Calculated properties

Bi2Te2Se [R3m] | GW (G₀W₀@PBEsol) | calculated band gap 0.6 eV [experiment: Bi2Te2Se (R-3m): band gap = 0.3 eV (n-type)]
Nowotny–Juza lithium zinc nitride | hybrid DFT (HSE06) | calculated band gap 1.7 eV [experiment: band gap = 1.98 eV (photoacoustic spectroscopy)]
SnSi2 [I-4m2] | hybrid DFT (HSE06) | calculated band gap 0.8 eV
MoReS2Te2 [Imm2] | r2SCAN+rVV10 | calculated band gap 0.0 eV